## zirconium(IV) carbide in P6₃mc, started as P63mc (form 2)
PBE0@PBE results
computed smallest direct gap: 1.966 eV

## cubic zirconium(II) oxide
revPBE results
energy of formation: -2.10 eV/atom

## Ta₂MoCN₂ in Amm2
r2SCAN+rVV10 results
density of states within about 0.2 eV of the Fermi level: 0.158 states/eV per atom

## zinc-blende GaP in F-43m
PBE+D3+SOC results
computed smallest direct gap: 1.612 eV
experimental value: smallest direct gap 2.78 eV (298 K, at zone centre)

## C54-titanium disilicide
PBE results
lattice constant a: 4.808 Å
lattice constant b: 8.262 Å
lattice constant c: 8.583 Å
density: 4.053 g/cm³
mean distance to the nearest neighbour: 2.546 Å
shortest distance from Ti to its first shell of neighbours: 2.563 Å
experimental value: a = 4.8, b = 8.268, c = 8.552 Å (diffraction, on the paper's own axes), density 4.08 g/cm³ (X-ray density, X-ray diffraction)

## scandium indium gallium nitride Sc₅In₂GaN₈ in Cm, +1.5% uniaxial strain along [100]
PBEsol results
longest distance from N to its first shell of neighbours: 2.351 Å
mean transverse strain: -0.292 %

## intermetallic PtAlPb in Imma
LDA results
volume: 18.9 Å³/atom

## intermetallic Ti₃Nb in Imm2, -3% biaxial strain in the (100) plane
PET-OMAD-S (machine-learned potential) results
volume: 16.6 Å³/atom

## B2 potassium iodide, +2.4% biaxial strain in the (110) plane
PBE results
mean electron mass: 0.30 m_e
experimental value: unstrained KI (Fm-3m): electron mass 0.536 m_e (polaron mass, low temperature, cyclotron resonance)

## bismuth tellurium chloride in P6₃mc
PBE+D3(BJ) results
lowest optical phonon at the zone centre (negative if imaginary): 21.34 cm⁻¹

## ordered Ge₀.₅Si₀.₅O₂ in Pmmm
r²SCAN results
computed smallest direct gap: 3.822 eV

## ordered HgS₀.₅Te₀.₅ in P3m1
SCAN results
volume: 29.9 Å³/atom